When RhGaAl (No. 20) is calculated with r²SCAN, the magnetic moment is 0.00 μB/atom.
As measured, CrCl3 (rhombohedral low-temperature phase, R-3) has a saturation moment per atom of 0.75 μB (in a saturating field, 2 K, magnetization). When CrCl3 (No. 193) is calculated with r²SCAN, the magnetic moment is 0.00 μB/atom.
When β-Co(OH)2 is calculated with r2SCAN+rVV10, the magnetic moment is 0.00 μB/atom.
When Li2PbGeO4 (No. 121) is calculated with r²SCAN, the magnetic moment is 0.00 μB/atom.
We ran r²SCAN on Fe2CoPdN (No. 123) and found that its magnetic moment is 1.56 μB/atom.
When Li2MgS2 (No. 164) is calculated with r2SCANh, the magnetic moment is 0.00 μB/atom.
When InAlSiS4 (No. 82) is calculated with r²SCAN, the magnetic moment is 0.00 μB/atom.
When Zr2Sb (No. 139) is calculated with r²SCAN, the magnetic moment is 0.00 μB/atom.
When HfCoCuGa (No. 156) is calculated with r²SCAN, the magnetic moment is 0.27 μB/atom.
We ran PBE on LiSiBO4 (No. 82) and found that its magnetic moment is 0.00 μB/atom.
We ran r2SCAN+rVV10 on NbSeCl3 (No. 13) and found that its magnetic moment is 0.00 μB/atom.
When LiInSe2 (Pna21) is calculated with r²SCAN, the magnetic moment is 0.00 μB/atom.
We ran r²SCAN on PbIF (No. 62) and found that its magnetic moment is 0.00 μB/atom.
We ran PBE on NaSnN (No. 186) and found that its magnetic moment is 0.00 μB/atom.
We ran r²SCAN on MgZr3Te6 (No. 148) and found that its magnetic moment is 0.00 μB/atom.
We ran r²SCAN on LiSn (P2/m) and found that its magnetic moment is 0.00 μB/atom.